Calculated properties

Formula	Space group	System	Functional	Atomic volume [Å³/atom]	observed
intermetallic AuGaAl	F4̄3m	+1.5% biaxial strain in the (001) plane	WC	19	-
Al₄P₂AsSb	Pmm2	-1% biaxial strain in the (010) plane	DFT-PBEsol	23	-
SrMg₂CO	P3m1	-0.8% biaxial strain in the (10-10) plane	DFT-PBEsol	15	-
Na₂KScF₆ (sodium potassium scandium fluoride)	Fm3̄m	-	DFT-PBE	18	-
TaSiGe₂	R3m	-	DFT-PBE	23	-
beta-SnSe	-	+1.6% biaxial strain in the (010) plane	r2SCAN+rVV10	27	unstrained SnSe (Fm-3m): volume 27.27 Å³/atom (diffraction)
Fe2Co2PtNi	P4mm	-2.4% biaxial strain in the (001) plane	DFT-PBE	12	-
Sn₂GeSeTe₂	P3̄m1	-1.6% biaxial strain in the (0001) plane	DFT-PBEsol	27	-
ScNiP (scandium nickel phosphide)	F4̄3m	-	CHGNet 0.3.0 (machine-learned potential)	15	-
TaVO5	I4mm	-	DFT-PBE	17	TaVO5 (Pnma): volume 16.19 Å³/atom (diffraction)
Pb2SnTiO6	P4mm	at 12 GPa	DFT (LDA)	12	-
InGaAs₂ (indium gallium arsenide)	P3m1	-0.8% biaxial strain in the (0001) plane	GFN1-xTB (tight binding)	25	-
WReS₄ (tungsten rhenium sulfide)	P6̄m2	-	PBE+D3(BJ)	17	-
PdRuSi (palladium ruthenium silicide)	Amm2	-	PET-OMat-S (machine-learned potential)	14	-
layered hexagonal AlN	-	-	WC	10	AlN (P63mc): volume 10.43 Å³/atom (diffraction)
LuAuGe (lutetium gold germanide)	P6₃mc	+0.75% uniaxial strain along [11-20]	AM05	20	unstrained LuAuGe (P63mc): volume 19.68 Å³/atom (diffraction)
Sc2BN3	P3m1	-	PET-OMAD-S (machine-learned potential)	12	-
LaYTi₂O₆ (lanthanum yttrium titanium oxide)	P4/mmm	-	SevenNet-0 (machine-learned potential)	12	-
cubic BaPbO₃	-	-	DFT-PBE	17	BaPbO3 (C2/m): volume 15.47 Å³/atom (diffraction)
SrCuOS	Pmmm	-	DFT-PBE	18	-
YSc₄InN₆ (yttrium scandium indium nitride)	C2	-	DFT (r2SCAN)	12	-
BeAl₂CSi	P3m1	at 3 GPa	MACE-MPA-0 (machine-learned potential)	14	-
Bi₂O₃ (bismuth oxide)	Pn3̄m	-	PET-OMat-S (machine-learned potential)	17	volume 16.19 Å³/atom (diffraction)
AlBN₂	P6̄m2	at 4.5 GPa	PET-MAD-S 1.6+D3(BJ) (machine-learned potential)	11	-